Calculated properties

At the r2SCAN meta-GGA level, the (111) surface of vacancy-ordered double perovskite Rb2SnBr6 in Fm-3m (18.4 Å film) shows an electron affinity χ of 4.80 eV.
According to rev-vdW-DF2, a neutral Nb antisite on the W site (site 2 of 2) in ordered NbWSe2.5Te1.5 in P3m1 (36-atom supercell, elemental reference states) has a defect formation energy of -1.04 eV.
According to MACE-MPA-0 (machine-learned potential), neutral H in an interstitial position in ordered Sn0.125Si0.875C in Pm (32-atom supercell, elemental reference states) has a defect formation energy of 1.32 eV.
According to PBE+D3(BJ), a Ga-on-Sn substitution (next to 6 S) in Sn3S4Se2 in P-3m1 (1/12 substitution) has a substitutional energy of 0.75 eV.
According to PBE+D3(BJ), BaSrH3NO6 in P-6 has an electron effective mass m* of 3.04 m_e.
At the PW91 level, a (001) slab of yttrium niobate (YNbO4) in P2/c (5.3-Å-thick slab) shows a calculated direct gap E_g,dir of 4.083 eV. In experiments on bulk YNbO4 (monoclinic fergusonite, C2/c), the band gap is 4.55 eV (powder, UV-vis diffuse reflectance).
According to DFT-LDA, monoclinic gallium sesquisulfide has an atomic volume of 20.6 Å³/atom. In experiments on Ga2S3 (Cc), the volume is 21.34 Å³/atom (294 K, diffraction).
At the DFT (PBE) level, a neutral missing Al atom in layered α-lithium aluminum oxide (64-site supercell) shows a M_tot per cell of 3 μB and a largest local spin magnetic moment μ_spin of 0.367 μB.
According to PBE+D3(BJ), a 2D slab of BiSb3SeTe5 in Cm (thickness of 2 layers) has a mean distance to the closest neighbouring atom of 3.004 Å, a geometric thickness (center to center of the outermost atoms) of 17.40 Å and an average interlayer spacing of 9.996 Å.
At the DFT (PBE) level, ordered Cs0.5K1.5AgBi in Pm shows a Hill-averaged shear modulus G_H of 6.04 GPa, an E_Hill of 15.86 GPa, a highest Γ-point phonon frequency of the simulation cell of 156.3 cm^-1, a mixing enthalpy with respect to Cmcm K2AgBi and Cmcm Cs2AgBi of 11.38 meV per atom, a ν_H of 0.312 and a longitudinal wave velocity of the polycrystalline aggregate of 2.181 km s⁻¹.
According to r2SCAN meta-GGA, MgCd3O4 in Pm has an average bond length from Cd to its 4 closest atoms of 2.201 Å.
At the r2SCAN meta-GGA level, Al substituting for In in InGaNAs in I212121 (1 in 8) shows a substitutional energy of -1.13 eV.
According to SevenNet-l3i5 (machine-learned potential), TaS4 in P4/mcc has a formation energy from the elements of -0.51 eV/atom.
According to DFT-LDA, a (100) slab of CoFe in Cmmm (7.0-Å-thick slab) has a net magnetic moment μ of 2.27 μB/atom.
According to r2SCAN meta-GGA, a neutral missing P atom (site 4 of 6) in Al12P9Sb2As in Cm (24-site supercell) (remark: doubtful: the moment doesn't fit the electron count, so bands are partly filled on this k-mesh) has a M_tot per cell of 0.891 μB and a largest local spin magnetic moment μ_spin of 0.113 μB.
According to SevenNet-l3i5 (machine-learned potential), ordered In0.5Ga0.5Sb in P3m1 has a Hill-averaged shear modulus G_H of 14.42 GPa, an E_Hill of 37.99 GPa, an elastic stiffness coefficient c11 of 57.52 GPa, an elastic stiffness coefficient c12 of 27.41 GPa, an elastic stiffness coefficient c13 of 21.31 GPa and an elastic stiffness coefficient c33 of 56.60 GPa.
At the HSE06 hybrid DFT level, ordered In0.3Ga0.3Al0.4Sb in Pm (remark: doubtful: it includes the strain energy of another functional's geometry) shows a mixing enthalpy with respect to Cm Ga3Al2Sb5 and Cm In3Al2Sb5 of 3.925 meV per atom.
At the rSCAN level, ordered Nb3Al0.5In0.5 in Pm-3 shows a density of electronic states g(E) within roughly 0.4 eV on either side of the Fermi level of 1.174 states/eV per atom.
At the PBE+D3 level, a (100) slab of InGaAlSb3 in Imm2 (11.1-Å-thick slab) shows a calculated bandgap of 0.49 eV.
At the PBE+D3(BJ) level, HfSnS2Se2 in P2/m shows an a-axis length of 5.927 Å, a b of 3.690 Å, a lattice constant c of 6.545 Å, a mass per unit volume of 6.032 g/cm³, a mean distance to the closest neighbouring atom of 2.610 Å and a conventional unit-cell parameter β of 93.24 °.
According to DFT (PBEsol), LaMg2Al3 in P6/mmm has an a-axis length of 5.697 Å and a lattice constant c of 4.588 Å.
At the DFT (PBEsol) level, a (11-20) slab of AgIn in P3m1 (4.7-Å-thick slab) (remark: doubtful) shows a density of electronic states g(E) within roughly 0.2 eV on either side of the Fermi level of 0.440 states/eV per atom.
At the DFT (PBEsol) level, a neutral missing O atom (next to 3 Co and 1 Mg) in MgCoO2 in Pc (32-site supercell) shows a calculated ε(lowest unoccupied) − ε(highest occupied) of 0.192 eV.
At the PBE0@PBE level, a (10-10) slab of wurtzite aluminum nitride (8.1-Å-thick slab) shows a calculated direct gap E_g,dir of 4.539 eV. In experiments on bulk AlN (wurtzite, P63mc), the band gap is 6.2 eV (300 K, direct).
According to r2SCAN meta-GGA, ordered MgHf0.5Zr0.5TiO5 in Cm has a formation energy from the elements of -3.45 eV/atom.
At the DFT (PBE) level, Co4HfZrSi4 in C2/m shows a formation energy from the elements of -0.77 eV/atom.
At the DFT-LDA level, a (110) slab of cubic boron arsenide in F-43m (15.3-Å-thick slab) (remark: doubtful: it includes the strain energy of another functional's geometry) shows an E_surf of 1.82 J/m2.
At the r2SCAN meta-GGA level, a (001) slab of RuIn3 in P4_2/mnm (10.8-Å-thick slab) shows a calculated bandgap of 0.00 eV.
At the DFT-LDA level, a neutral missing Os atom in rutile-type osmium dioxide (24-site supercell) shows a density of electronic states g(E) within roughly 0.4 eV on either side of the Fermi level of 0.613 states/eV per atom.
At the DFT (PBEsol) level, ordered W0.5Mo0.5N in P3m1 shows a density of electronic states g(E) within roughly 0.4 eV on either side of the Fermi level of 0.402 states/eV per atom.
At the DFT (PBEsol) level, a neutral missing In atom in InGa2P2As in Cm (36-atom supercell, elemental reference states) shows a defect formation energy of 3.83 eV.
At the DFT (PBEsol) level, a (11-20) slab of ScAlP2 in P3m1 (6.0-Å-thick slab) shows an electron affinity χ of 3.83 eV.